Calculated properties

(111)-oriented cubic Ag<sub>2</sub>O surface, 8.1 Å film | r2SCAN | VBM depth below vacuum 5.2 eV
(010)-oriented O<sub>4</sub>SiTi surface [Cmmm], 12.7 Å film | LDA | VBM depth below vacuum 8.1 eV
(110)-oriented cubic GaSb surface, 8.6 Å film | HSE06 | VBM depth below vacuum 4.9 eV [experiment: ionisation energy = 4.91 eV ((110) face)]
gamma-GaSe [R3m], sheet, 2 layers | HSE06@PBE | VBM depth below vacuum 5.9 eV [experiment: GaSe (P-6m2): ionisation energy = 5.4 eV (ultraviolet photoemission in ultrahigh vacuum)]
Al2PSb [R3m], (11-20) surface, 10.3 Å film | WC | VBM depth below vacuum 4.9 eV
(11-20)-oriented wurtzite MgTe surface [P6<sub>3</sub>mc], 16.0 Å film | PBEsol | VBM depth below vacuum 5.9 eV
Se<sub>2</sub>W, sheet | LDA | VBM depth below vacuum 5.3 eV
orthorhombic GeSe, sheet, 3 layers | rev-vdW-DF2 | VBM depth below vacuum 4.7 eV [experiment: GeSe (orthorhombic (GeS-type, Pnma)): ionisation energy = 5.47 eV (photoemission)]